Computed values

rock salt ScN | DFT-PBEsol | heat of formation -2.12 eV per atom; vs measured: formation enthalpy -68 kcal/mol, or -1.47 eV/atom (298 K)
Co2Cu2InTl (P-6m2, #187) | AM05 (remark: doubtful: it includes the strain energy of another functional's geometry) | heat of formation 0.34 eV per atom
TiMoCo2 (Fm-3m, #225) | DFT-r2SCAN (remark: doubtful: it includes the strain energy of another functional's geometry) | heat of formation -0.16 eV per atom
IrCoSi2 (Pmc21, #26) | DFT (LDA) (remark: doubtful: it includes the strain energy of another functional's geometry) | heat of formation -0.70 eV per atom
Sr2TiNbO6 (P4/mmm) | DFT (LDA) (remark: doubtful: it includes the strain energy of another functional's geometry) | heat of formation -3.41 eV per atom
TaNb2CN2 (P3m1, #156) | r2SCAN+rVV10 (remark: doubtful: it includes the strain energy of another functional's geometry) | heat of formation -1.09 eV per atom
ordered GeS1.75Se0.25 (R3m, #160) | SevenNet-l3i5 (machine-learned potential) | heat of formation -0.17 eV per atom
Pt3NiGe2Si2 (Pm, #6) | SevenNet-l3i5 (machine-learned potential) | heat of formation -0.53 eV per atom
NaAgO (P4/mmm) | SevenNet-l3i5 (machine-learned potential) | heat of formation -0.71 eV per atom
ordered Hf0.5Zr0.5WSi2 (Pm, #6) | DFT (LDA) (remark: doubtful: it includes the strain energy of another functional's geometry) | heat of formation -0.46 eV per atom
Al2PBr (Cm, #8) | MACE-MPA-0 (machine-learned potential) (remark: doubtful: it includes the strain energy of another functional's geometry) | heat of formation -0.42 eV per atom
Ni4Al2BiSb (Pm, #6) | AM05 | heat of formation -0.18 eV per atom
CaYAlO4 (I4mm, #107) | DFT (LDA) (remark: doubtful: it includes the strain energy of another functional's geometry) | heat of formation -3.58 eV per atom
HfRu2IrO8 (Pmmm) | DFT-r2SCAN (remark: doubtful: it includes the strain energy of another functional's geometry) | heat of formation -1.72 eV per atom
Mn2BiGaO5 (P63/mmc, #194) | PBE+U | heat of formation -1.93 eV per atom
AgIn4 (C2/m, #12) | DFT-PBEsol | heat of formation 0.02 eV per atom
TiNiSi2 (P4/mmm, #123) | LAK | heat of formation -0.37 eV per atom
Ta6VSiC4 (P-6m2, #187) | PET-OMat-S (machine-learned potential) | heat of formation -0.49 eV per atom
HfSiO4 (P2) | SevenNet-l3i5+D3(BJ) (machine-learned potential) | heat of formation -3.04 eV per atom; vs measured: HfSiO4 (I41/amd): formation enthalpy -2050 kJ/mol (powder, 298 K, drop solution calorimetry)
Si2GeP4 (P21/m, #11) | DFT-PBE | heat of formation 0.13 eV per atom
LiCaSn (P63/mmc, #194) | PBE+rVV10L (remark: doubtful: it includes the strain energy of another functional's geometry) | heat of formation -0.43 eV per atom
petedunnite (CaZnSi2O6) (C2/c, #15) | DFT-PBEsol | heat of formation -2.69 eV per atom
ordered Sr0.5Ca0.5TaO3 (P4/mmm, #123) | DFT-PBEsol (remark: doubtful: it includes the strain energy of another functional's geometry) | heat of formation -2.88 eV per atom
Sc2InAl2N5 (R-3m) | DFT-r2SCAN (remark: doubtful: it includes the strain energy of another functional's geometry) | heat of formation -1.37 eV per atom
W2CuPt (Pmm2, #25) | DFT-PBEsol | heat of formation 0.03 eV per atom
HfTa2WC4 (R3m, #160) | MACE-MPA-0 (machine-learned potential) | heat of formation -0.57 eV per atom
TiV2MoN4 (P-3m1, #164), ordering with P-3m1 symmetry, 9% of pairs unlike | DFT-PBEsol | heat of formation -1.25 eV per atom
GaBi (R-3m, #166) | PET-MAD-S 1.6 (machine-learned potential) | heat of formation 0.29 eV per atom
CoNi2Fe3 (P3m1, #156) | DFT-PBE (remark: doubtful: it includes the strain energy of another functional's geometry) | heat of formation 0.00 eV per atom
NaTiAs (P4/nmm) | PET-OMat-S (machine-learned potential) | heat of formation -0.60 eV per atom
CaZn2Pb2 (P4/nmm, #129) | DFT-PBE | heat of formation -0.13 eV per atom
HfSnO4 (P-4m2, #115) | DFT-PBE | heat of formation -2.50 eV per atom